First-principles data

Formula  Space group  Case  Method  Calculated band gap [eV]  measured
PtPdTe3Se  #156  -  MS-B86bl  0.00  -
Pd6NiAg2Sn3  C2/m  -  vdW-DF-C09  0.00  -
Heusler ScPd2Sn  Fm-3m  (110) surface, 4.6 Å film  DFT (r2SCAN)  0.00  bulk ScPd2Sn (Fm-3m): band gap 0 eV (a metal, no gap)
intermetallic TaRu5 (10-10)  #189  film thickness 8.2 Å  DFT-PBEsol  0.00  -
Sc3Ag3Te4Se2  C2/m  -  GW (G₀W₀@r2SCAN)  1.25  -
Heusler ZrNi2In  -  -  PBEsol+DMFT  0.00  -
In8Si3GeO4  #5  -  DFT-PBEsol  0.00  -
Al5GaSi6P6  Cm  -  hybrid DFT (HSE06)  1.75  -
intermetallic Ir4PtAl5 (110)  #123  film thickness 4.1 Å  hybrid DFT (HSE06)  0.00  -
intermetallic TaRhCoZn (100)  #119  film thickness 4.0 Å  hybrid DFT (HSE06)  0.00  -
Sr2Ag  I4/mcm  (101) surface, 10.5 Å film  hybrid DFT (HSE06)  0.00  -
CsHg2GaSe4 (cesium mercury gallium selenide)  #23  -  hybrid DFT (HSE06)  2.38  -